{"compound": "Ag3ClBr2", "space_group": "P-3m1", "method": "PBE", "remark": "doubtful", "mean electronic relative permittivity": 5.637}
{"compound": "MgCd2ZnSe4", "space_group": "Amm2", "system": "-3.6% uniaxial strain along [100]", "method": "PBEsol", "remark": "doubtful", "mean electronic relative permittivity": 7.023, "long-wavelength refractive index (mean over directions)": 2.650}
{"compound": "MoS4W", "space_group": "P-6m2", "method": "LDA", "mean electronic relative permittivity": 12.41, "long-wavelength refractive index (mean over directions)": 3.522}
{"compound": "SnS2", "space_group": "Fd-3m", "system": "+1% biaxial strain in the (001) plane", "measured": "unstrained SnS2 (P-3m1): electronic permittivity 7.6 (in the basal plane)", "method": "PBE+D3", "remark": "doubtful", "mean electronic relative permittivity": 6.841}
{"compound": "villiaumite (FNa)", "system": "-1% biaxial strain in the (111) plane", "measured": "unstrained FNa (Fm-3m): electronic permittivity 1.74, refractive index 1.326 (single crystal, average index)", "method": "PBEsol", "mean electronic relative permittivity": 1.888, "long-wavelength refractive index (mean over directions)": 1.374, "birefringence (extraordinary less ordinary index)": 0.000}
{"compound": "wurtzite GaN", "space_group": "P63mc", "system": "+1.5% uniaxial strain along [11-20]", "measured": "unstrained GaN (P63mc): electronic permittivity 5.35; unstrained GaN (hexagonal, P63mc): refractive index 2.4", "method": "r2SCAN", "mean electronic relative permittivity": 5.458, "long-wavelength refractive index (mean over directions)": 2.336}
{"compound": "MoS2Se2W", "space_group": "P-6m2", "method": "PBE+D3(BJ)", "remark": "doubtful", "mean electronic relative permittivity": 13.06, "long-wavelength refractive index (mean over directions)": 3.613}
{"compound": "TlI-type AgCl", "measured": "AgCl (Fm-3m): electronic permittivity 3.92 (298 K), refractive index 2 (infrared)", "method": "r2SCAN", "mean electronic relative permittivity": 4.857, "long-wavelength refractive index (mean over directions)": 2.204}
{"compound": "SnSiC2", "space_group": "P63mc", "method": "PBEsol", "mean electronic relative permittivity": 8.459}
{"compound": "Ga2InN6Sc3", "space_group": "P3m1", "system": "-3.6% biaxial strain in the (0001) plane", "method": "PBEsol", "remark": "doubtful", "mean electronic relative permittivity": 9.560, "long-wavelength refractive index (mean over directions)": 3.092}
{"compound": "rorisite (CaClF)", "system": "+3.6% biaxial strain in the (100) plane", "measured": "unstrained CaClF (P4/nmm): refractive index 1.635 (at 589 nm, along c)", "method": "LDA", "mean electronic relative permittivity": 3.042, "long-wavelength refractive index (mean over directions)": 1.744}
{"compound": "K2BaGeO4", "space_group": "C2", "system": "on the lattice of K2PbGeO4", "method": "PBEsol", "mean electronic relative permittivity": 3.173, "long-wavelength refractive index (mean over directions)": 1.781}
{"compound": "ClLi", "space_group": "F-43m", "measured": "ClLi (Fm-3m): electronic permittivity 2.78, refractive index 1.662 (at 589 nm, 298 K)", "method": "PBE+D3", "mean electronic relative permittivity": 2.448, "long-wavelength refractive index (mean over directions)": 1.565, "birefringence (extraordinary less ordinary index)": 0.000}
{"compound": "C8Si7Zr", "space_group": "P3m1", "method": "PBEsol", "remark": "doubtful", "mean electronic relative permittivity": 9.452, "long-wavelength refractive index (mean over directions)": 3.074}
{"compound": "Cs2TeI6", "space_group": "Fm-3m", "system": "+3.6% shear strain between [110] and [001]", "method": "PBEsol", "mean electronic relative permittivity": 5.952, "long-wavelength refractive index (mean over directions)": 2.440}
{"compound": "rhombohedral In2O3", "system": "+4.5% shear strain between [1-100] and [0001]", "measured": "unstrained In2O3 (Ia-3): electronic permittivity 4.08 (single crystal), refractive index 1.95 (at 1250 nm)", "method": "PBEsol", "remark": "doubtful", "mean electronic relative permittivity": 5.162, "long-wavelength refractive index (mean over directions)": 2.272}
{"compound": "Al2PAs", "space_group": "Pmn21", "method": "PBEsol", "remark": "doubtful", "mean electronic relative permittivity": 8.942, "long-wavelength refractive index (mean over directions)": 2.990}
{"compound": "HfO4Sn", "space_group": "Cmmm", "method": "PBE", "mean electronic relative permittivity": 4.464}
{"compound": "AgNO3", "space_group": "R-3c", "measured": "AgNO3 (Pbca): refractive index 1.729 (at 589 nm)", "method": "LDA", "mean electronic relative permittivity": 3.793, "long-wavelength refractive index (mean over directions)": 1.948}
{"compound": "AlBN2", "space_group": "R3m", "system": "-0.5% uniaxial strain along [0001]", "method": "PBEsol+D3(BJ)", "mean electronic relative permittivity": 4.871, "long-wavelength refractive index (mean over directions)": 2.207, "birefringence (extraordinary less ordinary index)": -0.021}
{"compound": "AlBiS3", "space_group": "R3c", "method": "r2SCAN", "mean electronic relative permittivity": 9.253}
{"compound": "Sn4Se5S3", "space_group": "Cm", "system": "+4.5% uniaxial strain along [001]", "method": "PBE+D3(BJ)", "remark": "doubtful", "mean electronic relative permittivity": 9.532, "long-wavelength refractive index (mean over directions)": 3.087}
{"compound": "Mo2Se3Te", "space_group": "P3m1", "system": "-0.8% biaxial strain in the (0001) plane", "method": "PBE+D3(BJ)", "remark": "doubtful", "mean electronic relative permittivity": 15.66, "long-wavelength refractive index (mean over directions)": 3.957}
{"compound": "InLuN2", "space_group": "P3m1", "method": "LDA", "remark": "doubtful", "mean electronic relative permittivity": 6.987, "long-wavelength refractive index (mean over directions)": 2.643}
{"compound": "CdS", "space_group": "P63/mmc", "system": "+2% uniaxial strain along [11-20]", "measured": "unstrained CdS (P63mc): electronic permittivity 5.24; unstrained CdS (wurtzite, P63mc): refractive index 2.529", "method": "PBEsol", "remark": "doubtful", "mean electronic relative permittivity": 9.909, "long-wavelength refractive index (mean over directions)": 3.148}
{"compound": "BiCl3", "space_group": "Pm-3m", "system": "-2% biaxial strain in the (001) plane", "method": "PBEsol", "remark": "doubtful: the k-mesh, or the interpolation on it, may be too coarse", "mean electronic relative permittivity": 5.138, "long-wavelength refractive index (mean over directions)": 2.267}
{"compound": "MgO2Zn", "space_group": "P4/nmm", "method": "PBE", "remark": "doubtful", "mean electronic relative permittivity": 3.219, "long-wavelength refractive index (mean over directions)": 1.794}
{"compound": "F2Sn", "space_group": "Fm-3m", "method": "PBEsol", "mean electronic relative permittivity": 3.872, "long-wavelength refractive index (mean over directions)": 1.968, "birefringence (extraordinary less ordinary index)": 0.000}
{"compound": "GaIn2N4Sc", "space_group": "P3m1", "system": "at 5 GPa", "method": "PBE", "remark": "doubtful", "mean electronic relative permittivity": 7.292, "long-wavelength refractive index (mean over directions)": 2.700}
{"compound": "AlLaO3", "space_group": "I4/mcm", "measured": "AlLaO3 (R-3c): refractive index 2 (at 1240 nm, spectroscopic ellipsometry); AlLaO3 (phase not stated): electronic permittivity 4", "method": "PBE", "mean electronic relative permittivity": 4.706, "long-wavelength refractive index (mean over directions)": 2.169, "birefringence (extraordinary less ordinary index)": 0.032}
{"compound": "BaFeH6Sr", "space_group": "F-43m", "system": "on the lattice of BaCaFeH6", "method": "PBEsol", "remark": "doubtful", "mean electronic relative permittivity": 4.954}
{"compound": "InN3Sc2", "space_group": "P-3m1", "system": "+1% biaxial strain in the (10-10) plane", "method": "r²SCAN+D3(BJ)", "mean electronic relative permittivity": 8.531, "long-wavelength refractive index (mean over directions)": 2.921}